Calculated properties

| Formula | Space group | Case | Method | Remark | Result | expt. |
|---|---|---|---|---|---|---|
| HfV2CN2 | I4/mmm, No. 139 | in the Zr2HfCN2 lattice | PBEsol | - | average nearest-neighbor distance 2.108 Å; V-site bond length averaged over the 6 nearest neighbours 2.270 Å | - |
| MoTl2O6 | P-31m, No. 162 | - | PBEsol | - | ρ 8.678 g/cm^3; average nearest-neighbor distance 1.998 Å; lattice parameter a 5.433 Å; c 4.496 Å; Tl-site bond length averaged over the 6 nearest neighbours 2.261 Å | - |
| Pt2TiS3Se3 | P3m1, No. 156 | - | LDA | doubtful: it includes the strain energy of another functional's geometry | formation enthalpy -0.78 eV/atom | - |
| SiGe | P-3m1, No. 164 | - | B3LYP | - | calculated lowest direct bandgap 1.921 eV | - |
| ZnCd2MgS4 | P3m1, No. 156 | +1.5% (0001) biaxial strain | HSE06@PBE | - | calculated lowest direct bandgap 2.623 eV | - |
| Zn3S2Se | P3m1, No. 156 | -1.2% (11-20) biaxial strain | PBE | - | total (electronic + ionic) dielectric constant 9.7 | - |
| lanthanum scandium oxide (LaScO3) | P21/m, No. 11 | - | PBEsol | - | V/N 15.6 Å3/atom | LaScO3 (Pnma): volume = 13.31 Å³/atom (diffraction) |
| AlGaInAs3 | P3m1, No. 156 | - | PET-MAD-S 1.6 (machine-learned potential) | - | Hill shear modulus 34.30 GPa; Young's modulus E in the Hill approximation 86.86 GPa; elastic tensor component C11 112.5 GPa; elastic tensor component C12 39.41 GPa; elastic tensor component C13 31.37 GPa; elastic tensor component C33 128.3 GPa | - |
| MoSSe | - | sheet, +1.5% biaxial strain in its plane | HSE06@PBE | - | CBM depth below vacuum 3.97 eV | - |
| Ga3Al2As2Sb3 | Cm | - | PBE0@PBE | - | calculated energy gap 1.62 eV | - |
| TiNbN2 | P2/m | - | PET-OMat-S (machine-learned potential) | - | bulk modulus B0 270 GPa | - |
| 4H-germanium | - | - | GFN1-xTB (tight binding) | - | V/N 24.4 Å3/atom | Ge (Fd-3m): volume = 22.63 Å³/atom (diffraction) |
| GaAl4P4As | R3m | - | HSE03 | - | calculated lowest direct bandgap 2.531 eV | - |
| tetragonal molybdenum(IV) oxide | - | at a pressure of 5 GPa | PET-OMat-S (machine-learned potential) | - | V/N 11.7 Å3/atom | MoO2 (P42/mnm) at ambient pressure: volume = 11.02 Å³/atom (diffraction) |
| wurtzite gallium monoarsenide | P63mc, No. 186 | +0.75% (0001) biaxial strain | PET-OMAD-S (machine-learned potential) | - | lowest zone-centre optic mode frequency (negative when imaginary) 53.31 cm-1 | - |
| WTaS2Te2 | Cm, No. 8 | uniaxial [010] strain of +2% | r2SCAN+D3(BJ) | - | longest W bond length in the first coordination shell 2.741 Å; ⟨ε⊥⟩ -0.367 % | - |
| GeSi3O8 | Cmmm, No. 65 | uniaxial [010] strain of -1.5% | PBE | - | V/N 8.3 Å3/atom | - |
| GeSi3C4 | P3m1, No. 156 | in the PbSi3C4 lattice | HSE06 | - | calculated energy gap 2.85 eV | - |
| GaAl3O6 | Cm, No. 8 | -3% (010) biaxial strain | r2SCAN | without LO-TO splitting | highest Γ-point phonon frequency 880 cm-1 | - |
| AlSc2N3 | Immm, No. 71 | under +2.25% shear between [001] and [100] | PET-OMAD-S (machine-learned potential) | - | strain-induced change in total energy 2.194 meV atom⁻¹; shear component of the stress tensor 3.015 GPa | - |
| SrFe2SnO6 | P4/mmm | at 8 GPa | PBEsol | - | DOS near EF (about ±0.2 eV) 0.358 states/eV per atom; spin polarization near the Fermi level 1.85 %; largest single-site spin moment (m_max) 2.593 Bohr magnetons | - |
| HgCdSeTe | R3m, No. 160 | +3% (0001) biaxial strain | PET-MAD-S 1.6 (machine-learned potential) | without LO-TO splitting | highest Γ-point phonon frequency 152 cm-1 | - |
| Ga6CuPt | P-6m2, No. 187 | - | LDA | doubtful: it includes the strain energy of another functional's geometry | formation enthalpy -0.11 eV/atom | - |
| Nb | Im-3m | - | SCAN | - | DOS near EF (about ±0.2 eV) 1.484 states/eV per atom; mean magnitude of the group velocity on the Fermi surface 5.713 10⁵ m/s | - |